Calculated properties

[SCAN+rVV10] Na2CdBr4 [Cmmm]: volume per atom = 28 Å³ per atom
[PET-OMAD-S (machine-learned potential)] YB2C2 [I4/mcm]: volume per atom = 10 Å³ per atom
[GGA-PBEsol] Pd2Te3 [R-3m]: volume per atom = 23 Å³ per atom
[r2SCAN meta-GGA] GdPdTl [P-62m]: volume per atom = 23 Å³ per atom; vs lab value: volume 22.09 Å³/atom (diffraction)
[r2SCAN meta-GGA] PdNiSb4 [P21/c]: volume per atom = 22 Å³ per atom
[SevenNet-0 (machine-learned potential)] Pb4SO7 [R3]: volume per atom = 15 Å³ per atom
[SevenNet-l3i5 (machine-learned potential)] Hf3N [P6322]: volume per atom = 17 Å³ per atom
[mBEEF] Sr3TaNbO8 [R3m]: volume per atom = 16 Å³ per atom
[PET-MAD-S 1.6+D3(BJ) (machine-learned potential)] AlSe [P63mc]: volume per atom = 25 Å³ per atom
[GGA-PBEsol] CuMoO4-III (remark: not the ground state): volume per atom = 11 Å³ per atom; vs lab value: volume 11.13 Å³/atom (diffraction)
[r2SCAN meta-GGA] AlIn2As3 [Cmc21]: volume per atom = 26 Å³ per atom
[GGA-PBEsol] PdAu2Zn2 [R-3m]: volume per atom = 15 Å³ per atom